Q: What does vdW-DF-cx give for cubic AlCo [#221] (on the lattice of TiCo)?
A: The c44 is 109.9 GPa, the highest spin moment of any atom is 0.000 μ_B, the Voigt-Reuss-Hill Poisson ratio ν_VRH is 0.214, the polycrystalline longitudinal sound velocity is 6.410 km/s, the S-wave velocity of the polycrystalline material is 3.868 km/s and the Debye temperature ΘD from the average sound velocity is 544.3 K.
When unstrained AlCo (Pm-3m) is measured, the Debye temperature is 630 K (calorimetric, adiabatic low-temperature calorimetry).